LAK run on TiNi₂Pt [P4/mmm] finished: computed band gap = 0.00 eV
LDA run on TaFeTe₂ [P3m1], magnetic ordering: UUD finished: net moment = 0.06 μB per atom
SevenNet-l3i5 (machine-learned potential) run on Sc2O2Se [P-3m1] finished: lowest optical phonon at the zone centre (negative if imaginary) = 113.9 cm⁻¹
PBEsol run on Fe₇InN₂ [Fm3̄m] finished: bulk modulus = 97 GPa
LAK run on Pb2AuCuS2F2 [P-4m2] finished: volume = 18.9 Å³ per atom
r2SCAN+SOC run on HfTi₂Ga₄ [Immm], P = 16 GPa finished: volume = 14.8 Å³ per atom
MACE-MPA-0 (machine-learned potential) run on Rh₃Co₂ [R3̄m] finished: energy of formation = 0.07 eV per atom
HSE06+D3 run on Ge₂H₄O₂SSe [Pc], P = 4 GPa finished: lattice constant a = 5.489 Å, lattice constant b = 5.894 Å, lattice constant c = 8.283 Å, density = 3.840 g/cm³, mean distance to the nearest neighbour = 1.597 Å, shortest distance from H to its first shell of neighbours = 1.502 Å
Tersoff (force field) run on silicon dioxide [P2₁2₁2₁], -0.5% (001) biaxial strain finished: energy relative to the unstrained cell = 0.154 meV/atom, mean in-plane stress, positive in tension = -0.332 GPa
HSE06 run on ZnIn₂SnSb₄ [Fmm2] finished: onset of strong absorption (10 per μm) = 1.550 eV, reflectance at 589 nm = 42.18 %, refractive index at 589 nm = 4.104, extinction coefficient at 589 nm = 1.530, refractive index at 193 nm = 0.888, extinction coefficient at 193 nm = 2.291
DD-PBE0 run on xenon(II) fluoride [I4/mmm], uniaxial ε_[001] = +1.5%, ε⊥ = 0 finished: computed smallest direct gap = 7.348 eV
PBEsol run on Tm₂PdPtP₂ [P4̄m2] finished: spin polarisation near the Fermi level = -89.68 %, largest spin moment on one atom = 1.555 μB
SevenNet-0 (machine-learned potential) run on NbVN₂ [Pmm2] finished: volume = 10.2 Å³ per atom
r2SCAN+D3(BJ) run on IrSeBr [Pmmn] finished: lattice constant a = 3.703 Å, lattice constant b = 4.873 Å, lattice constant c = 7.733 Å, density = 8.356 g/cm³, mean distance to the nearest neighbour = 2.480 Å, shortest distance from Se to its first shell of neighbours = 2.446 Å
AM05 run on Ba₂MoO₅ [I4mm] finished: energy of formation = -2.63 eV per atom
PBEsol run on Pt₃AgGa₂ [P4/mmm] finished: bulk modulus = 191 GPa
PBEsol run on wurtzite MgTe [P63mc], -4.5% uniaxial strain along [11-20], other dimensions held finished: mean electron mass = 0.17 electron masses
LDA run on PdN₂F₁₄ [I4/m], +3% (001) biaxial strain finished: energy relative to the unstrained cell = 1.854 meV/atom, mean in-plane stress, positive in tension = 1.014 GPa
HSE06 run on NaPuCO₅ [P6₃/mmc] finished: computed band gap = 4.42 eV
r²SCAN run on Ti₄Co₅Al [P4/mmm] finished: density of states within about 0.2 eV of the Fermi level = 0.495 states/eV per atom, spin polarisation near the Fermi level = 71.24 %, largest spin moment on one atom = 1.301 μB
PBEsol run on CoRh₂S₄ [Fd3̄m] finished: density of states within about 0.4 eV of the Fermi level = 0.572 states/eV per atom
BLYP run on Zr₂TiCN₂ [P3m1], [0001]–[11̄00] shear strain: +3.6% finished: density of states within about 0.2 eV of the Fermi level = 0.335 states/eV per atom
rVV10 run on C₁₁H₈BrN₃O [P1̄] finished: volume = 10.4 Å³ per atom [lab value: volume 10.80 Å³/atom (173 K, diffraction)]
PBEsol run on VNi₅ [Cmmm], uniaxial [001] strain of -3% finished: volume = 10.5 Å³ per atom
LDA run on HfPdSb [P6̄2m] finished: density of states within about 0.2 eV of the Fermi level = 0.739 states/eV per atom
r²SCAN run on RaSrCaFeS₆ [F4̄3m], spin-paired calculation finished: computed band gap = 0.00 eV
optB86b-vdW run on Zr₃In₂Ga [P4/mmm], uniaxial [100] strain of -1.5% finished: density of states within about 0.2 eV of the Fermi level = 0.745 states/eV per atom
PBEsol run on Ga2AsSb [Fdd2], I-42d order finished: volume = 25.4 Å³ per atom
SCAN run on K₂Pt₄SeS₅ [Cm] finished: computed smallest direct gap = 1.535 eV
PBEsol run on HgGeSe [Pmn2₁] finished: energy of formation = -0.11 eV per atom
PBEsol run on Ga₄AlBN₆ [P3m1] finished: volume = 10.3 Å³ per atom
r2SCAN+D3(BJ) run on C₁₀H₆Ga₂F₄N₄ [C2/m] (remark: doubtful: it relaxed to a cell whose proportions differ from the given one's by over 8%) finished: computed smallest direct gap = 4.170 eV